Computed values

Compound  Space group  System  Functional  Remark  Highest zone-center phonon frequency [cm⁻¹]  lab value
Ga3AlNP3  R3m, rhombohedral  -  PET-MAD-S 1.6 (machine-learned potential)  without LO-TO splitting  607  -
SrLiTeF  P4/nmm, tetragonal  -  PBEsol+D3  without LO-TO splitting  412  -
LiZn2GaO4  I-42m, tetragonal  -  MACE-MPA-0 (machine-learned potential)  without LO-TO splitting  598  -
CO2  P42/mnm  at 2 GPa  DFT-LDA  without LO-TO splitting  2443  CO2 (alpha-CO2 (cubic), Pa-3): highest zone-centre phonon = 2344 cm⁻¹ (film, 65 K, infrared transmission spectroscopy)
Nb3Mo2Al  P4/mmm, tetragonal  -  GGA-PBEsol  without LO-TO splitting  313  -
Ni2AuAgIn4  P2/m  -  GGA-PBEsol  without LO-TO splitting  235  -
V2Sn2S7Se  P3m1, trigonal  -  rVV10  without LO-TO splitting  362  -
Al3AsSb2  Cm, monoclinic  -  PET-MAD-S 1.6 (machine-learned potential)  without LO-TO splitting  251  -
scheelite lutetium niobate  I4_1/a, tetragonal  -  PET-OMat-S (machine-learned potential)  without LO-TO splitting  768  -
NiCu6  R-3m  -  GFN1-xTB (tight binding)  without LO-TO splitting  154  -
Cu3Al2Sn  Amm2, orthorhombic  -  PET-OMAD-S (machine-learned potential)  without LO-TO splitting  319  -
Hf2Ir2Co2InZn  P-4m2  -  PET-OMat-S (machine-learned potential)  without LO-TO splitting  207  -
C20F18N4  P-1, triclinic  -  PET-MAD-S 1.6+D3(BJ) (machine-learned potential)  without LO-TO splitting  1702  -
Be2Cd3SSe4  I-4m2, tetragonal  -  r2SCAN meta-GGA  without LO-TO splitting  508  -
Zr3B4  Immm, orthorhombic  -  PET-OMat-S (machine-learned potential)  without LO-TO splitting  677  -
Ca4Al2Ge2AsP  Pm, monoclinic  -  MACE-MPA-0 (machine-learned potential)  without LO-TO splitting  345  -